Within DFT-PBEsol, B2PSb [R3m] is found to have a volume of 14.7 Å³ per atom.
Within PET-MAD-S 1.6 (machine-learned potential), tetragonal CdZnSi2As4 [I-4] ((100) in-plane biaxial strain of +1%) is found to have a volume of 23.0 Å³ per atom.
tetragonal Ga5NAs4 [I-4m2] was studied in r²SCAN+D4+SOC, where its volume equals 19.8 Å³ per atom.
Y3ZnIn2Al3 [P-62m] was studied in optPBE-vdW, where its volume equals 22.6 Å³ per atom.
cubic AgTlInAlF6 [F-43m] was studied in rMS-RPBEl, where its volume equals 16.5 Å³ per atom.
Within HSE12s, tetragonal CaAuZn2Ge [I4mm] is found to have a volume of 19.8 Å³ per atom.
rhombohedral Ag3NO3Se [R3c] was studied in r²SCAN+rVV10, where its volume equals 14.5 Å³ per atom.
Within MACE-MPA-0 (machine-learned potential), orthorhombic Ga4AlP4As [Imm2] ((010) in-plane biaxial strain of -0.8%) is found to have a volume of 21.2 Å³ per atom.
Rh2NiAl [P4/mmm] was studied in DFT-PBEsol, where its volume equals 12.6 Å³ per atom.
Within WC, cubic Sn6SiO8 [F-43m] is found to have a volume of 18.1 Å³ per atom. In the lab, Sn6SiO8 (P63mc) shows a volume of 18.77 Å³/atom (diffraction).
Within DFT-HSE06, monoclinic Pb2Zn2STe2Se [Pm] is found to have a volume of 29.5 Å³ per atom.
Within DFT-HSE06, rhombohedral Mg2Hg5S7 [R3m] is found to have a volume of 25.0 Å³ per atom.
tetragonal Al2AsSb [P-4m2] (-0.5% [110] uniaxial strain) was studied in PET-MAD-S 1.6 (machine-learned potential), where its volume equals 26.1 Å³ per atom.
wurtzite-derived Zn2PN3 (+1% [100] uniaxial strain) was studied in PET-OMat-S (machine-learned potential), where its volume equals 10.8 Å³ per atom.
monoclinic Hg3NBr3 [Pm] was studied in DFT-HSE06, where its volume equals 27.8 Å³ per atom.
Within DFT-PBEsol, orthorhombic Nb3Cu [Cmmm] is found to have a volume of 16.1 Å³ per atom.